Simulation summary

Formula	Space group	System	Functional	Result	measured
orthorhombic sodium copper hafnium selenide (NaCuHfSe₃)	Pnma	-	HSE06 hybrid DFT	calculated band-gap energy 1.13 eV	NaCuHfSe3 (P21/m): band gap = 1.3 eV (powder, diffuse reflectance)
tetragonal CuC₂H₄SI	P4/n	-	HSE06 hybrid DFT	calculated direct band gap 2.76 eV	-
cubic rubidium neptunium oxide (RbNpO₃)	Pm-3m	(100)-oriented surface	RPBE	E_ad of O using RPBE 3.18 eV; E_ads of NH (RPBE) 3.11 eV; energy of adsorption of O minus that of NH using the Hammer–Hansen–Nørskov revised PBE (RPBE) functional 0.07 eV	-
orthorhombic AlNaP₂S₆	Fdd2	-	G0W0 with the Bethe-Salpeter equation (from r2SCAN)	calculated E_g^opt (G0W0+BSE) 3.80 eV; energy of the lowest-lying direct excitonic state at the G₀W₀+BSE level 3.86 eV; calculated exciton binding energy E_b accounted for in the optical band gap 0.72 eV	-
CaMgAl	Imma	(010) surface	r2SCAN meta-GGA	vacuum work function 3.85 eV	-
2H-barium nickelate	P6₃/mmc	-	HSE06 hybrid DFT	calculated band-gap energy 3.25 eV	-
trigonal Na₂Ag₄In₃ intermetallic	P-3m1	-	r2SCAN meta-GGA	net spin moment 0.00 μ_B/atom	-
orthorhombic calcium lutetium oxide (CaLu₂O₄)	Pnma	-	r2SCAN meta-GGA	electronic contribution to the dielectric constant from r2SCAN 4.00	-
orthorhombic platinum hafnium silicide (Pt₂HfSi)	Cmcm	(112)-oriented surface	r2SCAN meta-GGA	O adsorption energy (r2SCAN) -1.34 eV; C adsorption energy (r2SCAN) 2.82 eV; carbon adsorption energy minus oxygen adsorption energy with the r2SCAN meta-GGA functional 4.158 eV	-
rhombohedral thallium nickel sulfide (TlNi₃S₃)	R-3	-	r2SCAN+rVV10	mass density 6.17 g/cm³; E_compound − E_competing phases 65 meV/atom; cohesive energy 4.16 eV per atom; DOS at the Fermi level 0.59 per eV per atom	-
orthorhombic LaCoIn₄ intermetallic	Cmcm	-	r2SCAN meta-GGA	E_f -0.36 eV per atom	-
Ni8Rh15VO32	Cm	-	r2SCAN+U	bulk modulus B_0 189 GPa	-
beta-Nb2N	P-31m	-	r2SCAN meta-GGA	Wulff shape elongation 1.08; particle flatness (Wulff model) 1; area fraction of the dominant facet family in the Wulff shape 47 %; ⟨γ⟩_Wulff 2.58 J m⁻²; formation energy ΔE_f for a 5 nm crystallite -0.777 eV per atom; sphericity of the Wulff shape 0.95	-
orthorhombic TiRh₂ intermetallic	Cmmm	-	r2SCAN meta-GGA	mass density 9.87 g/cm³; E_compound − E_competing phases 28 meV/atom; cohesive energy 5.95 eV per atom; DOS at the Fermi level 0.67 per eV per atom	-
monoclinic potassium copper telluride (KCuTe₂)	P2₁/c	-	r2SCAN+rVV10	elastic shear modulus 10 GPa; Young's modulus E 26 GPa	-
cubic PtAsP	P2₁3	-	HSE06 with spin-orbit coupling where it matters, averaged at 300 K, over all directions	average effective mass of holes with the HSE06 hybrid functional 0.22 m_0	-